{"formula": "(11-20)-oriented HfN2W surface", "sg": "P-6m2, hexagonal", "case": "8.8-Å-thick slab", "xc": "r²SCAN", "WF [eV]": 4.34}
{"formula": "W2S3Se", "sg": "P3m1", "case": "neutral W-on-S antisite (site 1 of 3), 24-atom cell", "xc": "LDA", "theoretical largest energy gap near the Fermi level [eV]": 0.221, "theoretical E_LUMO − E_HOMO [eV]": 0.000}
{"formula": "NNb", "case": "thin film exposing the (11-20) face, around 8 angstroms thick, outermost niobium swapped out for zirconium", "xc": "PBEsol", "WF [eV]": 3.65}
{"formula": "SnS2", "sg": "Fd-3m", "case": "(001) surface, 5.3 Å film", "xc": "LDA", "remark": "doubtful: it includes the strain energy of another functional's geometry", "E_surf [J/m2]": 0.49}
{"formula": "(101)-oriented As2BaCo2 surface", "sg": "I4/mmm, tetragonal", "case": "11.0-Å-thick slab", "experimental value": "bulk As2BaCo2 (I4/mmm): band gap 0 eV (a metal, no gap)", "xc": "PBEsol", "theoretical E_g [eV]": 0.00}
{"formula": "ordered Ga0.5Al0.5Te", "case": "freestanding sheet", "xc": "PBE", "remark": "doubtful", "VBM depth below vacuum [eV]": 5.11}
{"formula": "Ge7Si5", "sg": "P1, triclinic", "case": "As_Ge (next to 3 Ge and 1 Si), 1 of 21 replaced", "xc": "r²SCAN", "cell parameter a [Å]": 5.572, "b-axis lattice constant [Å]": 6.814, "unit-cell parameter c [Å]": 7.879, "avg. dopant–NN distance (4 neighbors) [Å]": 2.484, "change in cell volume per atom [%]": 0.037}
{"formula": "beta-N4Sn3", "xc": "PBE", "mean atomic volume [Å³/atom]": 17.6}
{"formula": "BRbSe3", "sg": "P2_1/c, monoclinic", "xc": "PET-OMat-S (machine-learned potential)", "E_f [eV per atom]": -0.55}
{"formula": "Ga2InP3", "sg": "Cm, monoclinic", "case": "-3.6% biaxial epitaxial strain on (11-20), i.e. {110} referred to the cubic parent cell", "xc": "HSE06@PBE", "theoretical largest energy gap near the Fermi level [eV]": 1.449, "theoretical E_LUMO − E_HOMO [eV]": 1.449}
{"formula": "ordered Ta2Mo0.5W0.5CN2", "sg": "Cm, monoclinic", "xc": "LAK", "theoretical E_g [eV]": 0.00}
{"formula": "HfO10Sc3YZr", "sg": "Cm, monoclinic", "xc": "SevenNet-0 (machine-learned potential)", "VRH shear modulus G [GPa]": 54.97, "aggregate Young's modulus Y (VRH) [GPa]": 146.9, "frequency of the highest optical mode at Γ in the computed cell [cm⁻¹]": 732.0, "excess enthalpy over a mechanical mixture of Amm2 Y4HfZrO10 and Amm2 Sc4HfZrO10 [meV atom⁻¹]": 12.96, "VRH Poisson's ratio": 0.336, "aggregate compressional wave velocity V_P [km s⁻¹]": 6.870}
{"formula": "ordered AlP0.75Sb0.25", "sg": "P1, triclinic", "case": "Ge_Al (site 1 of 4), 1 of 16 replaced", "xc": "r²SCAN", "cell parameter a [Å]": 4.009, "b-axis lattice constant [Å]": 6.908, "unit-cell parameter c [Å]": 6.887, "avg. dopant–NN distance (4 neighbors) [Å]": 2.473, "change in cell volume per atom [%]": 0.075}
{"formula": "rock-salt ClNa", "sg": "Fm-3m, cubic", "case": "Va_Cl[0], 54-atom simulation cell, Cl-rich chemical potentials", "xc": "PET-OMat-S (machine-learned potential)", "E_form [eV]": 3.79}
{"formula": "ReSTe", "sg": "F-43m, cubic", "xc": "PBE", "remark": "doubtful: the gap is so narrow that the bands may be crossed or inverted", "theoretical smallest direct gap [eV]": 0.683}
{"formula": "Co4NiO8PdPt2", "sg": "C2/m, monoclinic", "xc": "PBEsol", "remark": "doubtful", "magnetic moment [μ_B/atom]": 0.03}
{"formula": "(001)-oriented cotunnite-type H2Sr surface", "case": "7.2-Å-thick slab", "xc": "RPBE", "theoretical smallest direct gap [eV]": 3.080}
{"formula": "Pt8GeSi7", "sg": "Pm", "xc": "PBE", "electronic density of states near the Fermi level (within about 0.4 eV) [states/eV per atom]": 0.259}
{"formula": "HfO2", "case": "(101) film, about 9 Å thick, with Se for the outermost O", "xc": "HSE06@PBE", "electron affinity (EA) [eV]": 3.90}
{"formula": "zinc-blende AsGa", "experimental value": "volume 22.59 Å³/atom (diffraction)", "xc": "vdW-DF-C09", "mean atomic volume [Å³/atom]": 23.4}
{"formula": "(10-10)-oriented AlKMo2O8 surface", "sg": "P-3m1, trigonal", "case": "9.7-Å-thick slab", "xc": "LDA", "theoretical smallest direct gap [eV]": 0.728}
{"formula": "As2Fe8PbSb", "sg": "I4mm, tetragonal", "xc": "PBEsol", "electronic density of states near the Fermi level (within about 0.4 eV) [states/eV per atom]": 0.929, "DOS spin polarization near E_F [%]": -24.07, "maximum site-projected spin moment [Bohr magnetons]": 2.479, "excess enthalpy over a mechanical mixture of P4mm Fe4SbAs and P4mm Fe4PbAs [meV atom⁻¹]": 5.662}
{"formula": "Al3Ga4N4P3", "sg": "Cm, monoclinic", "xc": "PBE", "remark": "doubtful: it includes the strain energy of another functional's geometry", "E_f [eV per atom]": -0.48}
{"formula": "MoSn3S8", "sg": "R-3m", "xc": "r²SCAN", "cell parameter a [Å]": 7.396, "unit-cell parameter c [Å]": 17.67}
{"formula": "(11-20)-oriented In3NPSb surface", "sg": "P3m1, trigonal", "case": "4.0-Å-thick slab", "xc": "PBEsol", "nearest-neighbor distance averaged over all atoms [Å]": 2.330, "geometric slab thickness excluding atomic radii [Å]": 3.447, "minimum atomic pair distance r_min [Å]": 2.072}
{"formula": "(11-20)-oriented AlGa2N3 surface", "sg": "P3m1, trigonal", "case": "7.9-Å-thick slab", "xc": "SevenNet-l3i5+D3(BJ) (machine-learned potential)", "E_surf [J/m2]": 2.28}
{"formula": "HgNa4P2", "sg": "R-3m, rhombohedral", "case": "Ge_P, 1 of 8 replaced", "xc": "LAK", "remark": "doubtful: it includes the strain energy of another functional's geometry", "ΔE_sub [eV]": 1.90}
{"formula": "Sn4Si4C5Ge3", "sg": "Pm", "xc": "MACE-MPA-0 (machine-learned potential)", "mean atomic volume [Å³/atom]": 17.3}
{"formula": "(100)-oriented CHf4N2 surface", "sg": "I4/mmm, tetragonal", "case": "6.7-Å-thick slab", "xc": "LDA", "WF [eV]": 3.18}
{"formula": "α-OSn", "case": "freestanding sheet, number of layers: 3", "experimental value": "bulk OSn (P4/nmm): smallest direct gap 2.27 eV", "xc": "PBEsol+D3(BJ)", "remark": "doubtful: the gap is so narrow that the bands may be crossed or inverted", "theoretical smallest direct gap [eV]": 1.728}
{"formula": "(11-20)-oriented AuIn4Pt surface", "sg": "R-3m, rhombohedral", "case": "9.3-Å-thick slab", "xc": "PBEsol", "remark": "doubtful", "electronic density of states near the Fermi level (within about 0.2 eV) [states/eV per atom]": 0.518}
{"formula": "C15 TiCo2", "sg": "Fd-3m", "case": "V substituting for Ti, 1 in 8", "xc": "PBEsol", "cell parameter a [Å]": 6.531, "avg. dopant–NN distance (16 neighbors) [Å]": 2.715, "change in cell volume per atom [%]": -0.703}